Calculated properties

CsTe in Pbam; sX-LDA; calculated band gap: 1.39 eV
CaSn2Sb2 in P2_1/m; r²SCAN; calculated band gap: 0.00 eV
MoPt3(110) in Pmmm, slab thickness = 4.5 Å; PBEsol+DMFT; calculated band gap: 0.00 eV
Sr2CaAg6, (10-10)-oriented slab, film thickness ca. 7 Å, Miller–Bravais indices {11-20} in the hexagonal parent, Cd substitution at the outermost Ag positions; LDA; calculated band gap: 0.00 eV
half-Heusler GdPdBi(110), slab thickness = 4.7 Å; HSE06; calculated band gap: 0.37 eV; vs measured: bulk GdPdBi (F-43m): band gap = 0.08 eV (polycrystal, Arrhenius slope of high-temperature resistivity)
Ir4Sb3AsS4 in R3; PBEsol; calculated band gap: 1.15 eV
RhTeBr in C2/m, sheet, 1 layer; HSE06+D3; calculated band gap: 2.19 eV
Rb2AgVSe4(100) in Fddd, slab thickness = 4.4 Å; HSE06; calculated band gap: 1.25 eV
NiAl5(110) in P4/mmm, slab thickness = 5.9 Å; LDA; calculated band gap: 0.00 eV
LiCaCoH6 in F-43m; HSEsol; calculated band gap: 4.31 eV
CaGaAsO in P6_3mc; HSE06; calculated band gap: 2.43 eV
W4MoS7Se3 in Cm, ultrathin sheet, 1-layer slab; HSEsol+SOC; calculated band gap: 1.95 eV